formula; space group; case; method; result; experiment
orthorhombic Ga3CuAgNi3; Pmm2; at 8 GPa; DFT-r2SCAN; "maximum first-shell Cu–neighbour separation r_max 2.685 Å; volume strain εV -4.899 %"; -
monoclinic AlScY6N8; P2/m; -; DFT-HSE06; theoretical minimum vertical band gap 1.180 eV; -
triclinic C10H12P2O4; P-1; at 1 GPa; HSE06+D3; volume per atom 9.9 Å³/atom; -
tetragonal TaSrO3; I4/mcm; -; DFT-r2SCAN; DOS near EF (about ±0.2 eV) 0.244 states/eV per atom; -
Ti4NbC3N2; R-3m; -; DFT-PBEsol; formation energy -1.30 eV per atom; -
monoclinic Au4Mo; C2/m; -; WC; "DOS near EF (about ±0.4 eV) 0.792 states/eV per atom; largest on-site spin moment 1.429 μ_B"; -
trigonal Sn2Pb3MgSe6; P3m1; -; PET-OMat-S (machine-learned potential); volume per atom 27.7 Å³/atom; -
monoclinic Al4Ga2P5As; Cm; +2% biaxial strain parallel to (001); DFT-r2SCAN; "lattice parameter a 13.15 Å; lattice constant b 3.968 Å; c-axis lattice parameter 10.85 Å; density 3.100 g/cc; average nearest-neighbor distance ⟨dNN⟩ 2.386 Å; min. Ga–1NN distance 2.369 Å"; -
monoclinic La3B2C2O2; C2/m; -; DFT-PBEsol; volume per atom 14.4 Å³/atom; -
rhombohedral AlGa3BSb5; R3m; +1% biaxial strain parallel to (0001); DFT-r2SCAN; theoretical electronic band gap 0.00 eV; -
bcc lanthanum; -; at 2 GPa; MS2; volume per atom 34.1 Å³/atom; La (Fm-3m) at ambient pressure: volume = 37.03 Å³/atom (diffraction)
hexagonal GaAuU; P63/mmc; -; DFT-PBEsol; "DOS near EF (about ±0.2 eV) 1.350 states/eV per atom; spin polarization P close to the Fermi level 51.07 %; largest on-site spin moment 2.168 μ_B"; -